DFT results

r2SCAN+rVV10 gives KGdAuSe3 (Cmcm) a saturation magnetisation μ_0M_s of 0.47 T and a spin polarization P at the Fermi energy of 36 %.

DFT-r2SCAN gives Y₃InO (No. 139) a saturation magnetisation μ_0M_s of 0.070 T and a spin polarization P at the Fermi energy of 42 %.

In the lab, GdNi4Si (Cmmm) shows a saturation moment per atom of 1.2 μB (powder, 5 K, magnetisation in 50 kOe). DFT-r2SCAN predicts that GdNi₄Si (No. 65) has a saturation magnetisation μ_0M_s of 1.03 T and a spin polarization P at the Fermi energy of 4 %.

r2SCAN+U gives YMnFeO₅ (No. 55) a saturation magnetisation μ_0M_s of 0.26 T.

DFT-r2SCAN gives Sc4SnBiO (Cmcm) a saturation magnetisation μ_0M_s of 0.008 T and a spin polarization P at the Fermi energy of 1 %.

DFT-r2SCAN predicts that VMn₄Ni₁₅ (No. 123) has a saturation magnetisation μ_0M_s of 1.16 T and a spin polarization P at the Fermi energy of -30 %.

r2SCAN+rVV10 gives K₄Pu₃ZrSe₈ (No. 166) a saturation magnetisation μ_0M_s of 0.40 T and a spin polarization P at the Fermi energy of 100 %.

DFT-r2SCAN predicts that Co₂Pd₆Cu (No. 69) has a saturation magnetisation μ_0M_s of 0.54 T and a spin polarization P at the Fermi energy of -29 %.

DFT-r2SCAN predicts that ordered Sr₀.₅Ca₀.₅ (No. 51) has a saturation magnetisation μ_0M_s of 0.001 T and a spin polarization P at the Fermi energy of 22 %.

r2SCAN+U predicts that FrMn(HSO₄)(SO₄)·2H₂O (No. 1) has a saturation magnetisation μ_0M_s of 0.24 T.

r2SCAN+U predicts that MgV₂O₂F₆ (No. 1) has a saturation magnetisation μ_0M_s of 0.16 T.

DFT-r2SCAN predicts that CrNi (P4/mmm) has a saturation magnetisation μ_0M_s of 0.094 T and a spin polarization P at the Fermi energy of 9 %.